Compound, Space group, Case, expt., Method, Remark, Result
Pd5Ag2Te, I4mm, -, -, DFT (PBEsol), -, density of states within about 0.4 eV of the Fermi level 0.481 states/eV per atom
Ti5Al2CN2, R-3m, "neutral Ti vacancy (next to 3 N), 40-atom cell", -, r2SCAN meta-GGA, -, density of states within about 0.4 eV of the Fermi level 0.413 states/eV per atom
(112̄0)-oriented In₃PSb₂ surface, P3̄m1, 8.0 Å thick film, -, HISS, -, calculated band gap 0.00 eV
NiFeK₂Cl₆, C2, -, -, r2SCAN meta-GGA, -, largest spin moment on one atom 3.576 μB
InAlO₂, I4mm, -, -, DFT (PBEsol), -, shear modulus (Hill average) 37.59 GPa; Young's modulus (Hill average) 101.3 GPa; energy of mixing from InO and AlO in the I4/mmm structure -38.52 meV/atom; Poisson's ratio (Hill average) 0.347
(001)-oriented PtU surface, Cmcm, 7.9 Å thick film, -, BEEF-vdW, doubtful, work function 3.83 eV
(100)-oriented TaZn₂N₃ surface, Cmc2₁, 9.7 Å thick film, -, SCAN+rVV10, -, electron affinity 3.19 eV
(100)-oriented Sn₂BeMgAs₄ surface, I4̄, 5.8 Å thick film, -, HISS, -, calculated band gap 1.17 eV
AlCu₄Sc, F4̄3m, "substitutional tin impurity at the aluminum site, sublattice concentration 1/4", -, MACE-MPA-0 (machine-learned potential), -, substitution energy 0.19 eV
AuSr₆Ba₂, Fm3̄m, "neutral vacancy on the strontium sublattice, 36 atoms per supercell, pure elements as reference", -, MACE-MPA-0 (machine-learned potential), -, defect formation energy 1.11 eV
(101̄0)-oriented Ga₂IrBa surface, P6₃/mmc, 7.4 Å thick film, -, SG4, -, calculated band gap 0.00 eV
(100)-oriented Al₄CuCo₂Ru surface, I4/mmm, 7.9 Å thick film, -, HSE03, -, density of states within about 0.2 eV of the Fermi level 0.306 states/eV per atom; spin polarisation near the Fermi level -11.55 %; largest spin moment on one atom 1.642 μB
In₅Hf₄Mg, P4/mmm, "neutral vacancy on the hafnium sublattice (site 2 of 2), 40 atoms per supercell, pure elements as reference", -, SevenNet-0 (machine-learned potential), -, defect formation energy 1.16 eV
(100)-oriented Cu₂Au₃Pd₃ surface, Immm, 7.8 Å thick film, -, DFT (PBEsol), -, surface energy 1.71 J/m²
PbBa₇Si₄O₁₆, Pm, -, -, r2SCAN meta-GGA, -, energy of formation -3.14 eV per atom
Nb₃Se₄, P6₃/m, "substitutional rhodium impurity at the niobium site, sublattice concentration 1/12", -, mTASK, -, density of states within about 0.4 eV of the Fermi level 0.345 states/eV per atom
Pb₄Mg₂S₃Se₃, P1, -, -, r2SCAN meta-GGA, -, lattice constant a 4.106 Å; lattice constant b 7.077 Å; lattice constant c 11.09 Å
Mo₅W₂Nb, I4/mmm, "neutral tungsten-on-niobium antisite defect, supercell size: 32 atoms", -, DFT (PBEsol), -, density of states within about 0.4 eV of the Fermi level 0.525 states/eV per atom
PdNbSi, Pnma, "substitutional cobalt impurity at the palladium site, sublattice concentration 1/8", -, r2SCAN meta-GGA, -, lattice constant a 6.429 Å; lattice constant b 3.745 Å; lattice constant c 7.390 Å; mean distance from the doped site to its 4 nearest neighbours 2.350 Å; change in volume per atom -1.551 %
Zr6In2N, Fm-3m, "(111) surface, 5.1 Å film", -, r2SCAN meta-GGA, -, mean distance to the nearest neighbour 2.420 Å; distance between the film's outermost nuclei 2.754 Å; shortest distance between two atoms 2.202 Å
Al₇BSb₈, Imm2, -, -, DFT (PBEsol), -, energy of mixing from AlSb and BSb in the P42/mnm structure 61.62 meV/atom
(112̄0)-oriented Cd₄S₃Te surface, R3m, 6.3 Å thick film, -, SG4, -, electron affinity 3.87 eV
MnTiO₄, P2₁/c, "neutral vacancy on the titanium sublattice, supercell size: 36 atoms", -, HSE06 hybrid DFT, doubtful, net spin moment of the cell 4 μB; largest spin moment on one atom 2.697 μB
Li2OsCl6, R-3, -, -, r2SCAN meta-GGA, -, density of states within about 0.2 eV of the Fermi level 0.500 states/eV per atom; spin polarisation near the Fermi level -100 %; largest spin moment on one atom 1.313 μB
Zn₂RuTi₃, -, "(101) slab, approximately 9 Å thick, {310} in cubic notation", -, WC, -, calculated band gap 0.00 eV
RhMo₅Nb₆, C2/m, "neutral vacancy on the niobium sublattice (next to 6 Mo and 2 Rh), 24 atoms per supercell, pure elements as reference", -, DFT (PBEsol), -, defect formation energy 4.22 eV
wurtzite GaP, P6₃mc, -, "GaP (wurtzite, P63mc): band gap 2.13 eV (nanostructure, 4 K)", HSE06 hybrid DFT, -, calculated widest gap near the Fermi level 2.166 eV; calculated gap between filled and empty levels 2.166 eV
Ca₃Na₆Ge₃SeBr₁₇, P1, -, -, HSE06 hybrid DFT, -, calculated widest gap near the Fermi level 2.844 eV; calculated gap between filled and empty levels 1.067 eV; largest spin moment on one atom 0.234 μB
CdMgTe₂, R3m, -, -, HSE06 hybrid DFT, -, calculated widest gap near the Fermi level 2.097 eV; calculated gap between filled and empty levels 2.097 eV
Ti₂Al₂GeO₉, C2/m, -, -, r2SCAN meta-GGA, -, lattice constant a 14.91 Å; lattice constant b 5.662 Å; lattice constant c 7.263 Å; β of the conventional cell 111.4 °
Al₇Cu₂Hf₃, R3̄m, -, -, HSEsol, -, calculated band gap 0.00 eV
TaPd6Cu5, Cmmm, "(010) surface, 17.6 Å film", -, HSE06 hybrid DFT, -, calculated band gap 0.00 eV